Calculated properties

We ran r2SCAN on yttrium gallium germanide (Y2GaGe2) (space group C2/m) and found that its lattice constant a is 7.373 Å, its lattice constant b is 8.590 Å, its lattice constant c is 4.067 Å, its density is 6.067 g/cm³, its mean distance to the nearest neighbour is 2.774 Å and its mean distance from Ge to its 9 nearest neighbours is 2.912 Å. We ran r2SCAN on beta-silver aluminum oxide and found that its lattice constant a is 5.391 Å, its lattice constant b is 6.968 Å and its lattice constant c is 5.421 Å. When it is measured, a = 5.431, b = 6.98, c = 5.375 Å (diffraction, on the paper's own axes). When Ga replacing Si in zirconium cobalt silicide (ZrCo3Si2) (space group P6/mmm) (1 of 12 replaced) is calculated with r2SCAN, the lattice constant a is 4.975 Å, the lattice constant c is 3.543 Å, the mean distance from the doped site to its 6 nearest neighbours is 2.339 Å and the change in volume per atom is 0.682 %. When Pt replacing Hg in Cu2HgS4Si (space group Pmn2_1) (1 of 4 replaced) is calculated with optB86b-vdW (remark: doubtful: it includes the strain energy of another functional's geometry), the substitution energy is 1.06 eV. When a sheet of ZrSe2 (space group P63mc) (3 layers) is calculated with r2SCAN+rVV10, the electron effective mass is 0.40 electron masses. When ordered TiRhAs0.75P0.25 (space group P-43m) is calculated with PET-OMAD-S (machine-learned potential), the formation energy is -0.92 eV per atom. We ran HSE06 on AgAuCl2Cs2F4 (space group Fmmm) and found that its volume is 24.5 Å³ per atom. When Si2GeSn (space group Fmm2) is calculated with PET-OMAD-S (machine-learned potential), the formation energy is 0.17 eV per atom. When beryllium zinc telluride (Be3Zn4Te7) (space group R3m) is calculated with SCAN (remark: doubtful: it includes the strain energy of another functional's geometry), the formation energy is -0.43 eV per atom. When a neutral Hf vacancy in hafnium zirconium niobium nitride (HfZr2NbN4) (space group I-4m2) (32-atom host supercell) is calculated with r2SCAN (remark: doubtful), the density of states within about 0.4 eV of the Fermi level is 0.308 states/eV per atom. When intermetallic La3Pd(100) (space group Pnma) (thickness t = 7.2 Å) is calculated with PBEsol, the work function is 2.98 eV. When the (101) surface of Rb2PdBr4Cl2 (space group I4/mmm) (17.6 Å film) is calculated with rev-vdW-DF2, the ionization energy is 6.19 eV. We ran PBEsol on the (11-20) facet of vanadium molybdenum carbide (VMoC) (space group P3m1) (thickness t = 5.9 Å) and found that its work function is 3.96 eV. When Pb12S10SeTe (space group C2/m) is calculated with PET-OMAD-S (machine-learned potential), the volume is 26.6 Å³ per atom. When intermetallic VMoNi12In2 (space group I4/mmm) is calculated with PBEsol+DMFT, the largest lasting moment of a d shell in the paramagnet is 0.310 μB, the largest instantaneous moment of a d shell is 1.904 μB and the mass enhancement of the quasiparticles is 1.408. When ordered Ba0.5Ca0.5Ga3Si0.5Ge0.5 (space group Amm2) is calculated with PBEsol, the volume is 21.2 Å³ per atom. We ran r2SCAN on Cr replacing Fe in intermetallic Fe4PtPd (space group F-43m) (1 of 16 replaced) (remark: doubtful) and found that its density of states within about 0.4 eV of the Fermi level is 0.551 states/eV per atom, its spin polarisation near the Fermi level is -48.02 %, its net spin moment of the cell is 40.45 μB and its largest spin moment on one atom is 2.971 μB. When ordered Zr0.5Ti0.5Mn2(10-10) (space group P-3m1) (thickness t = 12.4 Å) is calculated with PBEsol, the density of states within about 0.2 eV of the Fermi level is 1.289 states/eV per atom. We ran PBEsol on a neutral C-on-N antisite (site 2 of 3) in HfNb5C3N3 (space group P3m1) (48-atom cell, from the pure elements) and found that its formation energy is 1.44 eV. We ran HSE12s on a neutral In vacancy (4-fold site) in AsGa4In2N5 (space group P3) (36-atom host supercell) (remark: doubtful) and found that its theoretical widest gap near the Fermi level is 0.832 eV. We ran vdW-DF-C09 on P substituting for S in NaHS (space group R3m) (1 in 12) and found that its theoretical widest gap near the Fermi level is 2.389 eV and its theoretical gap between filled and empty levels is 0.000 eV. We ran r2SCAN+SOC on intermetallic IrAu8(110) (space group I4/mmm) (thickness t = 18.2 Å) and found that its work function is 5.17 eV. When NaPoSe2 (space group I4_1/amd) is calculated with PET-MAD-S 1.6 (machine-learned potential), the bulk modulus is 41 GPa. When intermetallic Hf2Au8Zn(001) (space group Immm) (thickness t = 12.7 Å) is calculated with r2SCAN (remark: doubtful), the density of states within about 0.2 eV of the Fermi level is 0.374 states/eV per atom. We ran rVV10 on Hf substituting for Pb in beta-PbO (space group Pbcm) (1 in 16) and found that its substitution energy is -2.59 eV. When a neutral Ti vacancy (8-fold site) in intermetallic Ti5Co3 (space group P6_3/mcm) (in the cobalt-rich limit, using a cell of 32 atoms) is calculated with MACE-MPA-0 (machine-learned potential), the formation energy is 1.21 eV. When D023 Ag3Mg(100) (thickness t = 6.1 Å) is calculated with r2SCAN+rVV10, the density of states within about 0.2 eV of the Fermi level is 0.327 states/eV per atom. We ran v2-sregTM on a neutral Sb-on-Al antisite defect in titanium aluminum antimonide (Ti10Al3Sb3) (space group P-62m) (32-atom host supercell) and found that its density of states within about 0.4 eV of the Fermi level is 0.858 states/eV per atom. When a neutral Rb vacancy in Br4I2NbRb2 (space group I4/mmm) (supercell size: 36 atoms, reference: pure elements) is calculated with PET-OMat-S (machine-learned potential), the formation energy is 2.71 eV. When ClCuIO2Sr2 (space group I4mm) is calculated with MGGAC, the density of states within about 0.4 eV of the Fermi level is 0.130 states/eV per atom. When ordered Ta0.75Nb0.25S2 (space group R-3m) is calculated with mBEEF, the density of states within about 0.4 eV of the Fermi level is 0.471 states/eV per atom. We ran PBEsol on intermetallic Nb3V5(100) (space group Cmmm) (thickness t = 7.8 Å) and found that its density of states within about 0.2 eV of the Fermi level is 1.124 states/eV per atom.